MgCoCu2B [#123] was studied in HSE06, where its atomic volume equals 11.9 Å³ per atom.
rosiaite-type lead metaantimonate (under 5 GPa) was studied in PET-OMAD-S (machine-learned potential), where its atomic volume equals 14.0 Å³ per atom. Experiment gives PbSb2O6 (P-31m) at ambient pressure a volume of 14.54 Å³/atom (diffraction).
Within PBEsol, Zr4ZnCdC2 [#187] is found to have an atomic volume of 17.2 Å³ per atom.
zinc-blende BeS [F-43m] (+1.5% biaxial strain in the (111) plane) was studied in WC, where its atomic volume equals 14.6 Å³ per atom.
C6H6AlIO2 [P-1] was studied in HSE06+D3, where its atomic volume equals 12.5 Å³ per atom.
Within r2SCAN+D3(BJ), C14H4Br10 [#2] (under 2 GPa) is found to have an atomic volume of 15.6 Å³ per atom. In experiments on C14H4Br10 (P-1) at ambient pressure, the volume is 17.65 Å³/atom (273 K, diffraction).
Within vdW-DF3-opt2, Li5PO [#123] is found to have an atomic volume of 11.1 Å³ per atom.
Within r²SCAN, CaLaPd2As2 [P-3m1] is found to have an atomic volume of 21.9 Å³ per atom.
V8CrW [#12] was studied in PBEsol, where its atomic volume equals 13.0 Å³ per atom.
Within r²SCAN, NiRhAl2 [#225] is found to have an atomic volume of 12.6 Å³ per atom.
LaN2 [#225] was studied in AM05, where its atomic volume equals 15.9 Å³ per atom.
Within PBEsol, KBaHgSb [#131] is found to have an atomic volume of 34.3 Å³ per atom.
BaYAgSe3 [Cmcm] was studied in MACE-MPA-0 (machine-learned potential), where its atomic volume equals 27.6 Å³ per atom. Experiment gives BaYAgSe3 (Cmcm) a volume of 26.36 Å³/atom (diffraction).
ScYSe3 [#11] was studied in SevenNet-l3i5 (machine-learned potential), where its atomic volume equals 27.3 Å³ per atom.
Within HSE06, Ni5Pd [#123] is found to have an atomic volume of 11.9 Å³ per atom.
Within PBEsol, FePt6Ag [P4/mmm] is found to have an atomic volume of 14.8 Å³ per atom.